DFT results

Q: What does DFT (r2SCAN) give for NiCu4O5 in C2/m?
A: The calculated smallest valence-to-conduction band separation at the same k-point is 0.36 eV.

Task: estimate the DFT (r2SCAN) result for GaRh in P6_3/mmc.
Answer: average volume per atom 15.3 Å³/atom
As measured, GaRh (Pm-3m) has a volume of 13.55 Å³/atom (diffraction).

Q: What does DFT (r2SCAN) give for SrZrF6 in Fm-3m?
A: The calculated band-gap energy is 7.80 eV.

Task: estimate the r²SCAN+D3 result for AlCd3SbTe3 in R3m.
Answer: calculated density 5.46 g/cm^3 and formation energy ΔEcp relative to the most competing phases 20 meV atom⁻¹

Task: estimate the DFT (r2SCAN) result for Ni2ZrSc in Amm2.
Answer: heat of formation -0.45 eV/atom

Q: What does DFT (r2SCAN) give for Li4NF in I4_1/a?
A: The optical dielectric constant calculated with r2SCAN is 3.49.

Q: What does PBE disordered spins, mean field give for Co2MnB in Pnma (transition: Curie)?
A: The mean-field estimate of the Curie point from a disordered-spin calculation is 530 K.

Q: What does r²SCAN+rVV10 give for VOBr in Pmmn?
A: The magnetic moment per atom is 0.00 Bohr magnetons per atom.

Task: estimate the DFT (PBE) result for Ce3Sn in Pm-3m.
Answer: magnetic moment per atom 0.72 Bohr magnetons per atom

Task: estimate the r²SCAN+U result for Mn3Ni2O8 in P4_332.
Answer: heat of formation -1.60 eV/atom

Q: What does r²SCANh give for RbKV2H6 in P-6m2?
A: The calculated band-gap energy is 3.34 eV.

Q: What does DFT (r2SCAN) give for InCu2AgBa4O8 in I4/mmm?
A: The calculated density is 6.46 g/cm^3, the formation energy ΔEcp relative to the most competing phases is 57 meV atom⁻¹ and the cohesive energy is 4.67 eV/atom.

Task: estimate the DFT (r2SCAN) result for Ta4Hf2B13 in Cmmm (treated as non-magnetic).
Answer: calculated band-gap energy 0.00 eV

Q: What does r²SCAN+U give for MoMnCs2F6 in P2/c?
A: The heat of formation is -2.72 eV/atom.

Task: estimate the DFT (r2SCAN) result for TaZn4 in P4/mmm (no spin).
Answer: average volume per atom 14.9 Å³/atom

Task: estimate the DFT (r2SCAN) result for Nb3Si in I-42m.
Answer: calculated density 7.52 g/cm^3, formation energy ΔEcp relative to the most competing phases 46 meV atom⁻¹, cohesive energy 6.44 eV/atom and D(EF) 0.49 per eV per atom
In the lab, Nb3Si (Ni3P type) shows a density of 7.3 g/cm³.

Q: What does r²SCAN+rVV10 give for AgYCaS3 in C2/m?
A: The calculated density is 4.22 g/cm^3, the formation energy ΔEcp relative to the most competing phases is 16 meV atom⁻¹ and the cohesive energy is 5.02 eV/atom.

Task: estimate the hybrid DFT (HSE06) result for FeMg3H6 in P6_3/mmc.
Answer: calculated smallest valence-to-conduction band separation at the same k-point 1.60 eV

Q: What does DFT (r2SCAN) give for ReSnF8 in P4/mmm?
A: The largest atomic magnetic moment is 1.34 μ_B, the magnetisation μ0M is 0.00 T and the energetic preference for ferromagnetism over the lowest-lying alternative ordering is -146 meV per magnetic atom.

Task: estimate the DFT (r2SCAN) result for RbCo4O8 in P-1.
Answer: heat of formation -1.32 eV/atom

Task: estimate the r²SCAN+U result for VCdO3 in Pnma.
Answer: magnetic moment per atom 0.20 Bohr magnetons per atom
Measurements on it find a net moment of 0.2 μB/atom (roughly, at 2 K, by SQUID magnetometry, on a polycrystal).

Q: What does DFT (r2SCAN) give for VCaHO2 in C2/c?
A: The calculated density is 3.92 g/cm^3, the formation energy ΔEcp relative to the most competing phases is -18 meV atom⁻¹ and the cohesive energy is 5.22 eV/atom.

Q: What does DFT (r2SCAN) give for WLi3O3F3 in Cm?
A: The heat of formation is -2.79 eV/atom.

Task: estimate the r²SCAN+rVV10 result for Fe2Al3S7 in P1.
Answer: magnetic moment per atom 0.08 Bohr magnetons per atom

Task: estimate the r²SCAN+U result for Mn4Rb3F12 in P4/mmm.
Answer: magnetic moment per atom 1.00 Bohr magnetons per atom

Q: What does r²SCAN+rVV10 give for Ta2PdSe6 in C2/m?
A: The magnetic moment per atom is 0.00 Bohr magnetons per atom.

Q: What does DFT (r2SCAN) give for Mn2KCl6 in Pc?
A: The largest atomic magnetic moment is 4.09 μ_B, the magnetisation μ0M is 0.47 T, the spin polarization ratio at the Fermi energy (absolute value) is 100 % and the energetic preference for ferromagnetism over the lowest-lying alternative ordering is 32 meV per magnetic atom.

Task: estimate the DFT (r2SCAN) result for Ru4MoLaGe3 in I4mm.
Answer: bulk modulus B 170 GPa

Task: estimate the r²SCAN+U result for VFe2LiO6 in R3.
Answer: calculated density 4.46 g/cm^3 and formation energy ΔEcp relative to the most competing phases 89 meV atom⁻¹

Task: estimate the DFT (PBE) result for Ni3Sc2Ge in P6_3/mmc.
Answer: magnetic moment per atom 0.00 Bohr magnetons per atom

Q: What does DFT (PBE) give for MnBaO2 in P3_121?
A: The calculated smallest valence-to-conduction band separation at the same k-point is 1.33 eV.

Q: What does hybrid DFT (HSE06) give for NaAsF4 in P2_12_12?
A: The calculated band-gap energy is 6.40 eV.